crystal  space group  system  functional  remark  result  experiment
In4Ga4P5As3  Cm  -  HSE06  -  theoretical E_gap 1.10 eV  -
TiTa2NbCo8  R3m  under uniaxial strain of +1.6% in the [0001] direction  PBE  -  total magnetic moment per atom 0.19 μB per atom  -
BiNbS2Se2  -  sheet  HSE06@PBE  doubtful: the step to a band edge, which was taken from another method's bands, may not hold here  IP 5.52 eV  -
HfMoN2  P-3m1  -  rev-vdW-DF2  -  ⟨vF⟩ 3.713 10⁵ m/s  -
CoS2  Pa-3  at 1.5 GPa  PBE  -  theoretical E_gap 0.00 eV  CoS2 (Pa-3) at ambient pressure: band gap = 0 eV (a metal, no gap)
Zn2Bi  P6/mmm  -  r2SCAN  -  atomic volume 21.3 Å³ per atom  -
Ru7Si4  P-6m2  -  PW91  -  density of states within about 0.4 eV of the Fermi energy 0.999 states/eV per atom  -
Re4S3Se2Te3  P3m1  -  PBE+D3(BJ)  -  atomic volume 19.7 Å³ per atom  -
Ge2Si3C3Sn2  R3m  +2.4% biaxial strain in the (0001) plane  MACE-MPA-0 (machine-learned potential)  -  atomic volume 17.7 Å³ per atom  -
Sn3Si  P-4m2  -  PBEsol  -  incompressibility 50 GPa  -
cubic diamond (carbon)  -  -  HSE06  -  theoretical E_gap 5.33 eV  band gap = 5.4 eV (diamond, 0 K)
TaVCo6  P-6m2  -  WC  -  density of states within about 0.2 eV of the Fermi energy 0.910 states/eV per atom  -